Calculated properties

Within HSE06+D3, Cu2 Rb1 S4 V1 in Ama2 is found to have a length of lattice vector a of 7.202 Å, a b-axis length of 17.754 Å and a lattice constant c of 5.345 Å. As measured, Cu2 Rb1 S4 V1 (Ama2) has a = 7.382, b = 18.187, c = 5.413 Å (293 K, diffraction, on the paper's own axes).
O8 Te3 Zn2 in C2/c was studied in r²SCAN+D4, where its length of lattice vector a equals 12.606 Å, its b-axis length equals 5.167 Å, its lattice constant c equals 11.731 Å and its angle between the a and c axes equals 99.57 °. Measurements on O8 Te3 Zn2 (C2/c) find a = 12.681, b = 5.2, c = 11.786 Å (single crystal, single-crystal X-ray diffraction, on the paper's own axes).
Within r²SCAN+D4, Cs2 In2 O16 Te6 in P-1 is found to have a length of lattice vector a of 5.813 Å, a b-axis length of 7.763 Å, a lattice constant c of 11.304 Å, an α of 79.49 °, an angle between the a and c axes of 89.39 ° and a γ of 69.38 °.
Within PBE0, LaV2Al20 in Fd-3m is found to have a length of lattice vector a of 14.492 Å. In experiments on it, a = 14.622 Å (diffraction).
BaV2O6·H2O in P2_12_12_1 was studied in PBEsol, where its length of lattice vector a equals 7.332 Å, its b-axis length equals 8.942 Å and its lattice constant c equals 9.864 Å.
CuAl2O4 in Fd-3m was studied in vdW-DF3-opt2, where its length of lattice vector a equals 8.113 Å. Experiment gives CuAl2O4 (Fd-3m) a = 8.078 Å (spinel).
elpasolite Cs2NaBiCl6 was studied in vdW-DF3-opt2, where its length of lattice vector a equals 10.779 Å. Measurements on it find a = 10.843 Å (298 K, diffraction).
Rb1 Sb1 in P2_12_12_1 was studied in r²SCANh, where its length of lattice vector a equals 7.229 Å, its b-axis length equals 7.411 Å and its lattice constant c equals 12.898 Å. Measurements on it find a = 7.315, b = 7.197, c = 12.815 Å (on the paper's own axes).